Computed values

- C (R-3m), (0001) biaxial strain, ε = -4.5%: optB88-vdW V/N 8 Å3/atom [experiment: unstrained C (Fd-3m): volume = 5.67 Å³/atom (293 K, diffraction)]
- zincblende CdTe, (001) biaxial strain, ε = +2%: DFT (LDA) V/N 33 Å3/atom [experiment: unstrained CdTe (F-43m): volume = 34.01 Å³/atom (diffraction)]
- NbV (Pm-3m): DFT (r2SCAN) V/N 16 Å3/atom
- cubic Rb2Se: PET-OMat-S (machine-learned potential) V/N 45 Å3/atom [experiment: volume = 42.97 Å³/atom (diffraction)]